Simulation summary

Compound  Symmetry  Case  Theory  Result  lab value
B2 cobalt monoaluminide  -  shear strain of +1.2% between the [110] and [001] directions  LDA  electronic density of states near the Fermi level (within about 0.2 eV) 0.506 states/eV per atom; average electron speed at the Fermi level 3.093 10⁵ m/s; strain energy per atom 0.804 meV atom⁻¹; tangential stress 1.965 GPa  -
MnCo<sub>3</sub>  R-3m, No. 166  -  HISS  electronic density of states near the Fermi level (within about 0.2 eV) 0.108 states/eV per atom; spin polarization around the Fermi energy 96.86 %; maximum spin magnetic moment on a single atom 4.136 Bohr magnetons  Co0.75Mn0.25 (alloy, Fm-3m): ordered moment 0.6 μB (for Co, average moment)